Computed values

formula; space group; case; theory; remark; result; observed
Li4MnTeO6; C2; -; PBE+U; -; calculated band gap on the k-point mesh, which may exceed the true gap (0 if below 0.1 eV) 1.66 eV; -
SnVS2Se2; P-3m1; -; MACE-MPA-0 (machine-learned potential); doubtful: it includes the strain energy of another functional's geometry; enthalpy of formation -0.5 eV/atom; -
Ti4In2CO; P-3m1; (0001) in-plane biaxial strain of -1%; PBEsol; -; "a 3.061 Å; unit-cell parameter c 13.97 Å; ρ 6.582 g/cm³; avg. NN distance r_NN 2.304 Å; minimum distance from O to its nearest neighbors 2.098 Å; longest O–neighbour distance in the first coordination sphere 2.098 Å"; -
SbNbC2; -; ultrathin sheet; PBE+SOC; doubtful; valence band maximum below the vacuum level 5.8 eV; -
Ru3PtPdNi intermetallic; Pmm2; -; PET-OMat-S (machine-learned potential); -; "isotropic shear modulus μ (Hill approximation) 120.2 GPa; VRH-averaged elastic modulus E 309.9 GPa; Voigt-Reuss-Hill Poisson ratio ν_VRH 0.288; longitudinal wave velocity of the polycrystalline aggregate 5.526 km/s; speed of sound (shear waves, polycrystal) 3.014 km/s; Debye temperature from elastic wave velocities 416.6 K"; -
zirconium titanium tin sulfide (ZrTiSn2S8); -; ultrathin sheet, in-plane ε_xx = ε_yy = +3%; HSE06; -; electron affinity (EA) 6.2 eV; -
Al5InGa2Sb2As6; Pm; under uniaxial strain of -1% in the [010] direction; PBEsol; -; "longest In–neighbour distance in the first coordination sphere 2.776 Å; average Poisson strain 0.256 %"; -
WMoS2Se2; P-6m2; at 8 GPa; PBE0; -; calculated smallest direct gap 2.121 eV; WMoS2Se2 (alloy, P63/mmc): optical gap 1.74 eV (nanostructure, UV-Vis absorbance)
HfZrSn3S5Se5; P3m1; -; PBE+D3(BJ); -; "a 3.721 Å; unit-cell parameter c 29.58 Å; ρ 5.530 g/cm³; avg. NN distance r_NN 2.625 Å"; -
barium tin titanium oxide (Ba3Sn2TiO9); P4/mmm; -; MACE-MPA-0 (machine-learned potential); -; bulk modulus B 141 GPa; -
WC-type CrC; P-6m2; -3% biaxial strain in the (0001) plane, other dimensions held; PBE; -; calculated electronic band gap 0.0 eV; -
MgCu2 intermetallic; Fd-3m; -; PBEsol; without LO-TO splitting; highest Γ-point phonon frequency 314 cm^-1; -
magnesium sulfide (MgS); P3m1; -; HSE06@PBE; -; calculated electronic band gap 4.4 eV; -
Mo4Te3S5; Cm; (100) in-plane biaxial strain of -1.5%; PBE+D3(BJ); -; "a 26.49 Å; lattice parameter b 3.225 Å; unit-cell parameter c 5.526 Å; ρ 6.609 g/cm³; avg. NN distance r_NN 2.465 Å; minimum distance from Mo to its nearest neighbors 2.375 Å"; -
Cd4S3Te; P3m1; (0001) in-plane biaxial strain of -1.2%; Stillinger-Weber (force field); -; "total energy per atom referenced to zero strain 2.972 meV per atom; mean in-plane stress (negative in compression) -1.516 GPa"; -
Ni3Cu3Sn2 intermetallic; Pm; -; PBE; -; "a 4.678 Å; lattice parameter b 4.317 Å; unit-cell parameter c 5.418 Å; ρ 9.169 g/cm³; avg. NN distance r_NN 2.602 Å; cell angle beta (conventional cell) 90.06 °"; -